{"formula": "Li2GeO3", "sg": "C2/c", "xc": "HSE06", "computed band gap Eg [eV]": 6.54, "lab value": "Li2GeO3 (Cmc21): optical gap = 6.0 eV"}
{"formula": "FeVO4·H2O", "sg": "P-1", "xc": "r2SCAN+U", "computed band gap Eg [eV]": 2.66}
{"formula": "Ca2Nb2O7", "sg": "Fd-3m", "xc": "an optimally tuned hybrid with spin-orbit coupling", "computed band gap Eg [eV]": 3.67, "lab value": "Ca2Nb2O7 (phase not stated): band gap = 4.3 eV (powder)"}
{"formula": "Na2LiInP2", "sg": "Ibam", "xc": "HSE06", "computed band gap Eg [eV]": 1.80}
{"formula": "chalcopyrite ZnSiAs2", "sg": "I-42d", "xc": "evGW0", "computed band gap Eg [eV]": 1.98, "lab value": "band gap = 1.7 eV"}
{"formula": "LiBiSnTe3", "sg": "Imm2", "xc": "HSE06", "computed band gap Eg [eV]": 0.00}
{"formula": "AgScS2", "sg": "R3m", "xc": "HSE06", "computed band gap Eg [eV]": 2.22}
{"formula": "MgCdTeS", "sg": "R3m", "xc": "DD-RSH-CAM with spin-orbit coupling", "computed band gap Eg [eV]": 1.76}
{"formula": "Hf3ZrO", "sg": "C2/m", "xc": "r²SCAN", "computed band gap Eg [eV]": 0.00}
{"formula": "SiTeS", "sg": "C2/m", "xc": "HSE06", "computed band gap Eg [eV]": 2.46}
{"formula": "Li3CuF6", "sg": "R-3", "xc": "HSE06", "computed band gap Eg [eV]": 4.08}
{"formula": "Sc2GeSe", "sg": "I41/amd", "xc": "HSE06", "computed band gap Eg [eV]": 0.00}
{"formula": "Mg4Nb2O9", "sg": "P21/c", "xc": "HSE06", "computed band gap Eg [eV]": 5.10}
{"formula": "Cu7Te4", "sg": "P-3m1", "xc": "HSE06", "computed band gap Eg [eV]": 0.00}
{"formula": "thortveitite (Sc2Si2O7)", "xc": "DD-RSH-CAM", "computed band gap Eg [eV]": 8.71}
{"formula": "CdSnF6", "sg": "R-3", "xc": "r²SCAN", "computed band gap Eg [eV]": 4.89}